First-principles data

C10H4F2O2S (Pnma), at 3 GPa / rVV10 / average volume per atom: 9.7 A^3/atom; vs experiment: C10H4F2O2S (Pnma) at ambient pressure: volume 11.22 Å³/atom (120 K, diffraction)
BAl2N2As (P3m1) / r2SCAN meta-GGA / formation energy from the elements: -1.02 eV atom⁻¹